Within DFT-r2SCAN, orthorhombic samarium cobaltite is found to have a G-modulus of 101 GPa and an E-modulus of 262 GPa.

Within DFT-r2SCAN, α-rhodium(III) oxide is found to have a G-modulus of 112 GPa and an E-modulus of 293 GPa.

orthorhombic AcSi<sub>2</sub>P<sub>2</sub>N<sub>7</sub> in Pmn2<sub>1</sub> was studied in DFT-r2SCAN, where its G-modulus equals 91 GPa and its E-modulus equals 210 GPa.

Experiment gives CuAl2 (I4/mcm) a shear modulus of 41.4 GPa (4.2 K, ultrasonic pulse-echo) and a Young's modulus of 105 GPa (body-centred tetragonal). Within DFT-r2SCAN, khatyrkite (copper dialuminide) is found to have a G-modulus of 44 GPa and an E-modulus of 116 GPa.

Within DFT-r2SCAN, Sc2ZrNbN4 in P4/mmm is found to have a G-modulus of 176 GPa and an E-modulus of 430 GPa.

orthorhombic TaO(AsO<sub>4</sub>) in P2<sub>1</sub>2<sub>1</sub>2<sub>1</sub> was studied in DFT-r2SCAN, where its G-modulus equals 45 GPa and its E-modulus equals 108 GPa.

Within DFT-r2SCAN, triclinic Mg<sub>3</sub>PdGe<sub>4</sub>O<sub>12</sub> in P1 is found to have a G-modulus of 87 GPa and an E-modulus of 224 GPa.

ZrPSe in P4/nmm was studied in r2SCAN+rVV10, where its G-modulus equals 36 GPa and its E-modulus equals 89 GPa.

cubic PaRu<sub>3</sub>Be in Pm-3m (without spin polarization) was studied in DFT-r2SCAN, where its G-modulus equals 103 GPa and its E-modulus equals 266 GPa.

tetragonal LiBeN in P4/nmm was studied in DFT-r2SCAN, where its G-modulus equals 89 GPa and its E-modulus equals 219 GPa.